formula & symmetry & system & experiment & method & remark & result \\
\hline
In$_2$GaScN$_4$ (indium gallium scandium nitride) & I$\bar{4}$, no. 82 & - & - & GGA-PBE & - & cell length a 4.877 angstrom; cell parameter along the c axis 9.770 angstrom; density ρ 5.722 g/cm³; average nearest-neighbor distance ⟨d$_{NN}$⟩ 2.052 angstrom; average distance between Sc and its 4 nearest neighbours 2.100 angstrom \\
InGa$_2$As$_3$ (indium gallium arsenide) & Cm, no. 8 & neutral Ga on the In site, 30-atom cell, from the pure elements & - & PET-OMat-S (machine-learned potential) & - & E$_{form}$ -0.17 eV \\
Nb$_3$O$_7$F & Cmmm, no. 65 & - & - & GGA-PBE & - & ΔH$_f$ -2.74 eV/atom \\
RbK3Bi8 & P-4m2 & - & - & GGA-PBEsol & - & density ρ 7.359 g/cm³; average nearest-neighbor distance ⟨d$_{NN}$⟩ 3.449 angstrom; cell length a 6.550 angstrom; cell parameter along the c axis 9.860 angstrom; average distance between K and its 16 nearest neighbours 3.963 angstrom; average distance between Rb and its 16 nearest neighbours 3.979 angstrom \\
CuAu-ordered Ga2SbAs & P-4m2 & - & - & GGA-PBEsol & - & density ρ 5.458 g/cm³; average nearest-neighbor distance ⟨d$_{NN}$⟩ 2.523 angstrom; average distance between As and its 4 nearest neighbours 2.493 angstrom; average distance between Sb and its 4 nearest neighbours 2.612 angstrom \\
ordered Sc$_{0.8}$Al$_{0.2}$N & C2/m, no. 12 & - & - & SevenNet-0 (machine-learned potential) & - & average volume per atom 10.9 A^3/atom \\
MgSnO3 & R3m & Al substituting for Sn, under +2% of biaxial strain in the (0001) plane (on the ordered crystal's own axes), 1 in 7 & - & rev-vdW-DF2 & - & substitutional energy -1.94 eV \\
CrTiHfN$_3$ (chromium titanium hafnium nitride) & Imm2, no. 44 & (010)-oriented surface, 4.3 Å film & - & HSE03 & - & calculated band-gap energy 0.00 eV \\
rock-salt scandium monosulfide & Fm$\bar{3}$m, no. 225 & - & volume = 17.23 Å³/atom (diffraction) & optB88-vdW & - & average volume per atom 17.7 A^3/atom \\
barium metatantalate (BaTa$_2$O$_6$) & Pbam, no. 55 & (100)-oriented surface, 6.1 Å film & - & HSE06@PBE & - & CBM depth below vacuum 2.09 eV \\
Zr$_2$N$_2$O(001) slab & Pnma, no. 62 & 16.8 Å film & - & PET-MAD-S 1.6 (machine-learned potential) & - & surface energy γ 2.21 J/m2 \\
(0 1 0) WTa$_2$CN$_2$ surface & Amm2, No. 38 & 4.6 Å thick & - & GGA-PBEsol & - & calculated band-gap energy 0.00 eV \\
BiSbSTe$_2$ & R3m, no. 160 & 2D form, 2 layers & - & r²SCAN+D3(BJ) & - & calculated band-gap energy 0.52 eV \\
NaTaO3 & R-3 & - & NaTaO3 (perovskite, Pnma): band gap = 4.0 eV (approximate) & HSE06 hybrid DFT & - & calculated band-gap energy 6.31 eV \\
Ba$_2$BiSbO$_4$Cl$_2$ & Amm2, no. 38 & neutral missing O atom, 30-atom cell, from the pure elements & - & PBEsol+D3 & doubtful: it includes the strain energy of another functional's geometry & E$_{form}$ 3.81 eV \\
Sn$_2$CGe(11$\bar{2}$0) slab & P3m1, no. 156 & 7.9 Å film & - & GGA-PBE & - & average nearest-neighbor distance ⟨d$_{NN}$⟩ 2.291 angstrom; film thickness measured between the outermost atomic centers 7.476 angstrom; shortest interatomic distance 2.108 angstrom \\
CSi$_3$(11$\bar{2}$0) slab & R3m, no. 160 & 5.1 Å film & - & PBE+D3 & - & electronic DOS in a window of about ±0.2 eV centered on the Fermi energy 0.386 states/eV per atom \\
titanium (Ti) & - & (10$\bar{1}$0)-cut slab, about 10 Å thick & - & GGA-PBE & - & electronic DOS in a window of about ±0.2 eV centered on the Fermi energy 1.614 states/eV per atom \\
CsCNS & Pnma & (100) surface, 4.1 Å film & - & r2SCAN meta-GGA & - & CBM depth below vacuum 1.13 eV \\
ordered Zr$_{0.2}$Ti$_{0.8}$N & C2/m, no. 12 & neutral missing Ti atom (site 1 of 2), 30-atom cell, from the pure elements & - & PET-MAD-S 1.6 (machine-learned potential) & - & E$_{form}$ 3.09 eV \\
O1 S1 Sc2 Se1 & P6$_{3}$mc & (11$\bar{2}$0) surface plane, film 3.6 angstroms in thickness & - & GGA-PBEsol & - & average nearest-neighbor distance ⟨d$_{NN}$⟩ 2.227 angstrom; film thickness measured between the outermost atomic centers 3.005 angstrom; shortest interatomic distance 1.868 angstrom \\
PtMo$_3$Te$_8$ (platinum molybdenum telluride) & Pmm2, no. 25 & - & - & r²SCAN+rVV10 & doubtful: it includes the strain energy of another functional's geometry & ΔH$_f$ -0.18 eV/atom \\
SnPtS4 & P2/m & - & - & PBE+D3(BJ) & without LO-TO splitting & top zone-centre optical mode 332 1/cm \\
NiAs-type chromium antimonide(11$\bar{2}$0) slab & P6$_3$/mmc, no. 194 & 6.0 Å film & - & GGA-PBE & - & surface energy γ 1.09 J/m2 \\